weissbergite (thallium antimony sulfide) (P-1) was studied in HSE06, corrected for spin-orbit coupling, where its calculated smallest direct band-gap energy E_g,dir equals 2.15 eV. Experiment gives it a smallest direct gap of 1.69 eV (300 K, reflectivity).

Within rev-vdW-DF2, C15 Pt2Nd is found to have a cell parameter a of 7.755 angstrom. Measurements on it find a = 7.694 Å (C15 Cu2Mg type).

hcp Y (P63/mmc) was studied in r2SCAN+D4, where its magnetic moment equals 0.69 Bohr magnetons per atom.

Within rev-vdW-DF2, OsO2 (osmium dioxide) (P4_2/mnm) is found to have an E_form of -1.04 eV per atom. In experiments on it, the formation enthalpy is -70.4 kcal/mol, or -1.02 eV/atom (298 K).

Within r2SCAN+rVV10, Mn2BaP2 (I4/mmm) is found to have a longitudinal wave velocity v_l of 4.71 km/s, a transverse sound velocity of 2.80 km/s and a characteristic Debye temperature Θ of 333 K. Experimentally, it has a Debye temperature of 348 K (ThCr2Si2-type tetragonal, single crystal, calorimetric, low-temperature heat capacity).

chalcopyrite AIS (I-42d) (based on the r2SCAN crystal structure) was studied in B3LYP, where its calculated bandgap equals 1.72 eV. As measured, AgInS2 (I-42d) has a band gap of 1.9 eV (chalcopyrite, direct, at unspecified low temperature, electroreflectance).

perite BiPbO2Cl was studied in DFT (PBE), where its E_form equals -1.27 eV per atom.

rock-salt MgS (Fm-3m) was studied in PET-OMATPES (a learned potential that was trained on r2SCAN), at its own relaxed structure and not DFT's, where its V/N equals 17.6 Å^3/atom. Experimentally, it has a volume of 17.61 Å³/atom (diffraction).

AlOCl (Pmmn) was studied in r2SCAN+rVV10, where its E_form equals -2.69 eV per atom. In experiments on AlOCl (Pmmn), the formation enthalpy is -794.8 kJ/mol, or -2.746 eV/atom (powder, 298 K, solution calorimetry).

CsCl-type thallium(I) chloride was studied in revPBE, where its elastic stiffness coefficient c33 equals 33.9 GPa, its elastic stiffness coefficient c44 equals 2.0 GPa and its elastic stiffness coefficient c66 equals 2.0 GPa. In experiments on it, the C44 is 7.6 GPa (single crystal).

Within DFT (PBE), BiBa6B3S12 (P2_1/c) is found to have a V/N of 26.4 Å^3/atom. When it is measured, the volume is 25.68 Å³/atom (293 K, diffraction).

Within r2SCAN+D3, inverse spinel magnesium ferrite (Imma) (remark: D3 may have made this false; with HSE06's ε∞) is found to have a maximum phonon frequency at Γ with the non-analytical term correction of 751 1/cm.

Within optB88-vdW, Bi2Sr2O5 (Pnma) is found to have a V/N of 19.1 Å^3/atom.

D022 Pd3Ta was studied in vdW-DF3-opt2, where its cell parameter a equals 3.899 angstrom and its c equals 8.002 angstrom. When it is measured, a = 3.89 Å (TiAl3 type (DO22)).

rock-salt sodium bromide was studied in r2SCAN+D3, where its cell parameter a equals 5.887 angstrom. In the lab, NaBr (Fm-3m) shows a = 5.96 Å (rock-salt (B1), 298 K).

SrHfO3 (Pnma) was studied in r2SCAN+rVV10, where its calculated smallest direct band-gap energy E_g,dir equals 4.78 eV. When SrHfO3 (Pnma) is measured, the band gap is 6.1 eV (film, spectroscopic ellipsometry).

In4(P2S6)3 (P21/c) was studied in RPBE (remark: it relaxed far from the starting structure), where its E_form equals -0.33 eV per atom.

sigma-AlTa2 was studied in r2SCAN+D4, where its E_form equals -0.30 eV per atom. When AlTa2 (P42/mnm) is measured, the formation enthalpy is -34.2 kJ/mol (298 K, Knudsen effusion mass spectrometry).

In4Se3 (tetraindium triselenide) (Pnnm) was studied in PBE+D3, where its V/N equals 27.5 Å^3/atom.

Within DFT (PBE), Ta2Tl4S11 (P-1) is found to have a cell parameter a of 8.231 angstrom, a b-axis lattice constant of 9.210 angstrom, a c of 13.499 angstrom, an angle between the b and c axes of 72.29 degrees, a unit cell parameter beta of 89.26 degrees and a γ of 84.86 degrees.

Within r2SCAN meta-GGA, C40 niobium disilicide is found to have a cell parameter a of 4.793 angstrom and a c of 6.577 angstrom. Measurements on NbSi2 (P6222) find a = 4.785, c = 6.576 Å (CrSi2 type (C40), X-ray diffraction).

tetragonal uranium disilicide was studied in AM05, where its magnetic moment equals 0.00 Bohr magnetons per atom.

Within BEEF-vdW, alpha-MoSi2 (I4/mmm) is found to have a cell parameter a of 3.211 angstrom and a c of 7.868 angstrom. As measured, it has a = 3.206, c = 7.846 Å (C11b).

In3Pd2 (P-3m1) was studied in revTPSS, where its V/N equals 19.5 Å^3/atom.